Calculated properties

When the (110) surface of Tl2RuCl2Br4 (C2/m) (11.3 Å film) is calculated with HISS, the net spin moment is 0.22 μ_B/atom.
When Ge$_{2}$Mg$_{2}$S$_{3}$Te (#8) is calculated with DFT (r2SCAN), the ΔE$_{f}$ is -0.76 eV/atom.
We ran DFT (PBEsol) on the Mn$_{Ni}$ defect (site 4 of 5) in Co$_{2}$Pd$_{7}$Ni$_{5}$ (#156) (20% Mn) and found that its DOS near E$_{F}$ (about ±0.4 eV) is 1.352 states/eV per atom, its spin polarization near E$_{F}$ is -49.77 %, its total spin magnetic moment of the cell is 12.35 μB and its maximum spin magnetic moment on a single atom is 3.335 μB.
We ran DFT (r2SCAN) on a PuSb$_{2}$(110) slab (#64) (8.6 Å film) and found that its net spin moment is 1.77 μ_B/atom.
We ran rVV10 on V(Te)× (next to 3 Ta) in trigonal HfTaS2Te2 (P3m1) (24-atom supercell) and found that its DOS near E$_{F}$ (about ±0.4 eV) is 0.415 states/eV per atom.
We ran HSEsol on the (11-20) surface of NaGdSe2 (R-3m) (8.3 Å film) and found that its ionization potential (IP) is 5.33 eV.
We ran DFT (r2SCAN) on a BeCu$_{2}$I$_{4}$(101) slab (#121) (21.0 Å film) and found that its ionization potential (IP) is 5.39 eV.
We ran DFT (LDA) on a PtPd(11-20) slab (#187) (12.2 Å film) and found that its E$_{vac}$ − E$_{F}$ is 5.45 eV.
When VMoSn$_{3}$Te$_{10}$ (#8) is calculated with PBEsol+DMFT, the highest long-lived on-site d-electron moment in the paramagnetic (PM) phase is 1.185 μB, the largest instantaneous d-shell magnetic moment is 2.198 μB and the quasi-particle mass in units of the bare band mass is 1.488.
We ran vdW-DF-cx on the (110) surface of MgRhCuSn (F-43m) (6.7 Å film) and found that its E$_{vac}$ − E$_{F}$ is 4.09 eV.
We ran WC on MgPt$_{2}$AlGa (#42) (remark: doubtful: it includes the strain energy of another functional's geometry) and found that its ΔE$_{f}$ is -0.75 eV/atom.
We ran DFT (r2SCAN) on an Y$_{2}$Te$_{3}$(001) slab (#70) (19.3 Å film) and found that its surface energy is 0.41 J m⁻².
We ran hybrid DFT (HSE06) on an α-Gd$_{2}$S$_{3}$(001) slab (15.1 Å film) and found that its ionization potential (IP) is 4.90 eV.
When a two-dimensional crystal of InGaCl$_{6}$ is calculated with G0W0+BSE, the lowest direct exciton binding energy is 2.330 eV and the E$_{opt}$ (first bright exciton) is 5.157 eV.
We ran DFT (PBEsol) on the neutral Mo$_{Fe}$ defect (site 2 of 4) in Mo$_{3}$RuFe$_{8}$ (#156) (36-atom cell) and found that its DOS near E$_{F}$ (about ±0.4 eV) is 1.140 states/eV per atom, its spin polarization near E$_{F}$ is 5.71 %, its total spin magnetic moment of the cell is 18.09 μB and its maximum spin magnetic moment on a single atom is 1.078 μB.
When the (001) surface of PbSeO4 (P21/c) (3.5 Å film) is calculated with HISS+SOC, the theoretical energy band gap is 5.53 eV. Experimentally, bulk PbSeO4 (P21/c) has a band gap of 4.3 eV (powder, diffuse reflectance).